DFT results

Be6CdHgSe8 (space group F-43m, cubic)
functional: r²SCAN
harmonic average of the effective mass of holes over crystal directions: 0.385 m_e
median photon energy hν for optical transitions: 6.388 eV

Hf2SnV2Se10 (space group P-3m1)
functional: HSE06
remark: doubtful: it includes the strain energy of another functional's geometry
enthalpy of formation: -0.98 eV atom⁻¹

CoNi2Li (space group P4/mmm, tetragonal)
functional: PBEsol
net magnetic moment μ: 0.63 μ_B/atom

Sr3Sc4O9 (space group R3)
functional: rigid-ion Morse (force field)
remark: doubtful
C44: 48.37 GPa
Hill-averaged Poisson ratio: 0.297
polycrystalline longitudinal sound velocity: 7.002 km s⁻¹
vt (polycrystal): 3.761 km s⁻¹
θD^el: 519.3 K

C8H9N3O2Se2 (space group P-1, triclinic)
functional: HSE06+D3(BJ)
average volume per atom: 10.7 Å3/atom

Y3Sc3P2As3Sb (space group Cm, monoclinic)
functional: HSE06
average volume per atom: 22.8 Å3/atom

CaGeO3 wollastonite (space group P-1)
functional: PET-OMAD-S (machine-learned potential)
average volume per atom: 14.4 Å3/atom
expt.: volume 14.31 Å³/atom (diffraction)

Cd2Hg3S3Se2 (space group R-3m, rhombohedral)
functional: vdW-DF
calculated Eg: 0.00 eV

Mg2ScNi9 (space group R-3m, rhombohedral)
functional: PET-OMat-S (machine-learned potential)
lowest Γ-point phonon frequency excluding acoustic modes (imaginary reported as negative): 96.62 cm⁻¹

Sr2PdCoSi2 (space group P-4m2)
functional: r²SCAN
average volume per atom: 24.6 Å3/atom

Sn2VSe4Te2 (space group P3m1, trigonal)
functional: r²SCAN+rVV10
unit cell dimension a: 3.740 Å
lattice constant c: 19.22 Å
crystallographic density Dx: 6.130 g/cm³
mean distance to the closest neighbouring atom: 2.747 Å

RbTiBr3 (space group P63/mmc, hexagonal), (11-20)-plane biaxial strain: -2.4%
functional: PBEsol
average volume per atom: 27.8 Å3/atom

SnGeC4 (space group P-3m1, trigonal)
functional: PBEsol
average volume per atom: 10.6 Å3/atom

CeRuBiO (space group P4/nmm)
functional: MACE-MPA-0 (machine-learned potential)
K0: 100 GPa

NiCuIn (space group Imma, orthorhombic), at 4.5 gigapascals
functional: HSE03
density of states within about 0.2 eV of the Fermi energy: 0.377 states/eV per atom

Au2Sn (space group Fm-3m, cubic)
functional: r²SCAN
average volume per atom: 22.2 Å3/atom